{"formula": "orthorhombic NiPtSi2", "sg": "Pmc21, #26", "case": "-1.5% biaxial strain in the (001) plane", "xc": "PET-OMat-S (machine-learned potential)", "strain energy E_s [meV per atom]": 4.588, "mean in-plane stress (negative in compression) [GPa]": -3.646}
{"formula": "zinc blende SnC", "sg": "F-43m, #216", "xc": "PBEsol+D3", "volume per atom [A^3/atom]": 15.7}
{"formula": "trigonal Au3CsAsCl", "sg": "P3m1, #156", "case": "on the lattice of CsAu3PCl", "xc": "DFT-PBE", "mean nearest-neighbour distance [Å]": 2.659, "average As-site bond length (3 nearest neighbors) [Å]": 2.414}
{"formula": "tetragonal Al2Co4NbTi", "sg": "P-4m2, #115", "case": "+1% biaxial strain in the (001) plane", "xc": "DFT-PBE", "strain along the (001) plane normal [%]": -1.083}
{"formula": "rhombohedral HfAl2SrO6", "sg": "R32, #155", "case": "at 16 GPa", "xc": "SevenNet-l3i5 (machine-learned potential)", "volume per atom [A^3/atom]": 9.6}
{"formula": "rhombohedral Cs2FBr", "sg": "R-3m, #166", "xc": "DFT-PBE", "density [g cm⁻³]": 3.975, "mean nearest-neighbour distance [Å]": 3.272, "length of lattice vector a [Å]": 4.702, "cell parameter along the c axis [Å]": 23.87, "average F-site bond length (6 nearest neighbors) [Å]": 3.166}
{"formula": "Ca2TiSnO6", "sg": "P4/mmm", "xc": "DFT-PBE", "volume per atom [A^3/atom]": 12.6}
{"formula": "rhombohedral RuCo", "sg": "R-3m, #166", "xc": "MACE-MPA-0 (machine-learned potential)", "formation enthalpy [eV/atom]": 0.20}
{"formula": "rhombohedral CaCl2", "sg": "R-3m, #166", "xc": "LDA+SOC", "average electron effective mass [m0]": 0.89}
{"formula": "GeMn2O4", "sg": "Fd-3m", "xc": "SevenNet-l3i5 (machine-learned potential)", "remark": "not the ground state; without LO-TO splitting", "maximum zone-center phonon frequency (no LO-TO splitting) [cm^-1]": 660}
{"formula": "wurtzite AlSb", "sg": "P63mc, #186", "case": "-1.5% biaxial strain in the (0001) plane", "xc": "GLLB-SC", "average electron effective mass [m0]": 0.31, "measured": "unstrained AlSb (F-43m): electron mass = 0.3 m_e (approximate)"}
{"formula": "monoclinic Al3In2Y3N8", "sg": "Cm, #8", "xc": "PET-OMAD-S (machine-learned potential)", "shear modulus (VRH average) [GPa]": 91.45, "Young's modulus (Voigt–Reuss–Hill average) [GPa]": 230.8, "Voigt-Reuss-Hill Poisson ratio ν_VRH": 0.262, "v_L (polycrystal) [km s⁻¹]": 6.808, "isotropic aggregate V_S [km s⁻¹]": 3.866, "Debye characteristic temperature from elastic data [K]": 563.8}
{"formula": "monoclinic VNbTa2O10", "sg": "Pm, #6", "case": "+3% uniaxial strain along [100]", "xc": "DFT-PBE", "theoretical bandgap energy [eV]": 1.48}
{"formula": "2H-MoTe2", "sg": "P63/mmc, #194", "case": "+2% biaxial strain in the (0001) plane", "xc": "r2SCAN+rVV10", "theoretical smallest direct gap [eV]": 0.931, "measured": "MoTe2 (P63/mmc): smallest direct gap = 1.06 eV (roughly, as the A exciton's energy, at an unstated temperature, by spectroscopic ellipsometry, on exfoliated multilayer flakes)"}
{"formula": "HfZr5Au2Ag", "sg": "Fmm2", "case": "+3% biaxial strain in the (001) plane", "xc": "MACE-MPA-0 (machine-learned potential)", "strain energy E_s [meV per atom]": 6.994, "mean in-plane stress (negative in compression) [GPa]": 1.567}
{"formula": "tetragonal TaHfGe2", "sg": "P4/mmm, #123", "xc": "MACE-MPA-0 (machine-learned potential)", "bulk modulus [GPa]": 132}
{"formula": "tetragonal ordered Cu2Sb0.5As0.5", "sg": "P4mm, #99", "case": "+2.25% biaxial strain in the (001) plane", "xc": "PET-MAD-S 1.6 (machine-learned potential)", "strain energy E_s [meV per atom]": 5.879, "mean in-plane stress (negative in compression) [GPa]": 2.590}
{"formula": "tetragonal Co3Pt2Fe3", "sg": "P-4m2, #115", "case": "+0.5% biaxial strain in the (001) plane", "xc": "DFT-PBE", "magnetization M [μB/atom]": 1.77}
{"formula": "Si3C2Ge", "sg": "Cm", "xc": "DFT-PBEsol", "volume per atom [A^3/atom]": 13.2}
{"formula": "tetragonal Ga3Ag3TaY", "sg": "P-4m2, #115", "xc": "PET-OMAD-S (machine-learned potential)", "remark": "without LO-TO splitting", "maximum zone-center phonon frequency (no LO-TO splitting) [cm^-1]": 202}
{"formula": "tetragonal Ru2CaSrO6", "sg": "P4/mmm, #123", "xc": "vdW-DF-cx", "theoretical bandgap energy [eV]": 0.00}
{"formula": "orthorhombic FeLiNaF4", "sg": "Imma, #74", "xc": "PBE+U", "magnetization M [μB/atom]": 0.57}
{"formula": "Li3PS2Se2", "sg": "Fmm2", "case": "-4.5% uniaxial strain along [001]", "xc": "GW (G₀W₀@PBE)", "theoretical bandgap energy [eV]": 3.16}
{"formula": "rhombohedral BiNbLi2O6", "sg": "R3, #146", "case": "+4.5% biaxial strain in the (0001) plane", "xc": "DFT-PBEsol", "remark": "doubtful", "hole effective mass (harmonic mean over directions) [m0]": 3.108}